DFT results

compound & space group & system & theory & remark & result & expt. \\
\hline
L10 PtCo & - & +1.12% shear strain between [100] and [001] & r²SCAN+SOC & - & N(E) within ~0.2 eV of EF 0.785 states/eV per atom; largest local spin magnetic moment μ_spin 2.144 μ_B; maximum absolute local orbital moment 0.073 μ_B & PtCo (P4/mmm): ordered moment = 1.7 μB (for Co, on a powder) \\
Sc4RhCo2Mg & R-3m & on the lattice of Sc4RhCo2Zn & DFT (PBEsol) & - & N(E) within ~0.2 eV of EF 0.447 states/eV per atom & - \\
Cd2SnGeP4 & Aem2 & - & DFT (PBEsol) & - & density 4.731 g/cm3; avg. NN distance rNN 2.394 Å; lattice constant a 8.195 Å; b-axis lattice constant 8.193 Å; unit-cell parameter c 11.29 Å & - \\
C₁₀H₂CuF₁₂O₄ & #2 & at 4 GPa & HSE06+D3(BJ) & - & largest local spin magnetic moment μ_spin 0.717 μ_B & - \\
W₂Ta₃CN₄ & #156 & - & BEEF-vdW & - & atomic volume 10.8 Å^3/atom & - \\
Ni₃Pd₃GeSi₅ & #99 & - & HSE06 hybrid DFT & - & minimum optical phonon frequency ω_min at the Γ point (imaginary modes negative) 71.18 cm⁻¹ & - \\
Al₅NiRu₄ & #12 & +3% uniaxial strain along [010] & r2SCAN meta-GGA & - & N(E) within ~0.2 eV of EF 0.440 states/eV per atom; E_strained − E_unstrained 11.07 meV/atom; uniaxial stress (tension positive) 9.029 GPa & - \\
AuLi₄Mn & #65 & - & SevenNet-l3i5 (machine-learned potential) & not the ground state & atomic volume 15.4 Å^3/atom & - \\
V2TaC2 & C2/c & on the lattice of Zr2TaC2 & WC & - & N(E) within ~0.2 eV of EF 0.703 states/eV per atom; spin polarization ratio near the Fermi energy 25.03 %; largest local spin magnetic moment μ_spin 1.075 μ_B & - \\
Cu₄CdMgO₆ & #25 & - & DFT (PBEsol) & - & ΔHf -1.00 eV per atom & - \\
Zn₅Hg₃S₇Se & #156 & - & r2SCAN meta-GGA & - & CBM effective mass 0.13 mₑ & - \\
Al₃AgMn₂ & #123 & - & WC & - & atomic volume 13.8 Å^3/atom & - \\
Cd3Zn2Te4Se & Cm & at 3 GPa & HSE06 hybrid DFT & - & atomic volume 29.5 Å^3/atom & - \\
MnN₂Se₂ & #164 & - & PBEsol+SOC & - & net magnetic moment μ 0.58 Bohr magnetons per atom & - \\
LiLu2NbO6 & P21/c & - & DFT (PBEsol) & - & G_Hill 59.54 GPa; E_VRH 149.6 GPa; Voigt-Reuss-Hill Poisson ratio ν_VRH 0.256; polycrystalline longitudinal elastic wave velocity vl 4.782 km s⁻¹; transverse wave speed cT in a polycrystalline solid 2.738 km s⁻¹ & - \\
Cu₇Ni₅ & #65 & - & BEEF-vdW & - & calculated energy gap 0.00 eV & - \\
V₂TaZrO₆ & #146 & - & MACE-MPA-0 (machine-learned potential) & - & atomic volume 12.0 Å^3/atom & - \\
alpha-oxygen & - & - & DFT-LDA & doubtful & directional harmonic mean hole mass ⟨1/mh*⟩⁻¹ 4.620 mₑ & - \\
CoTiSi & #62 & -1.6% biaxial strain in the (001) plane & SevenNet-l3i5 (machine-learned potential) & - & E_strained − E_unstrained 4.886 meV/atom; mean in-plane stress (negative in compression) -3.815 GPa & - \\
Nb₇Si & #139 & on the lattice of V7Si & LAK & - & N(E) within ~0.2 eV of EF 0.762 states/eV per atom & - \\
Au₆Si & #148 & - & r2SCAN meta-GGA & doubtful: it includes the strain energy of another functional's geometry & ΔHf 0.11 eV per atom & - \\
Au₄W & #87 & - & r2SCAN meta-GGA & - & atomic volume 17.0 Å^3/atom & - \\
Ca3Fe2O5Br2 & I4/mmm & -1.5% biaxial strain in the (001) plane & HSE06+D3(BJ) & - & largest local spin magnetic moment μ_spin 4.220 μ_B & - \\
Cs2NaNbOF5 & I4mm & - & DFT (PBEsol) & - & ΔHf -2.81 eV per atom & - \\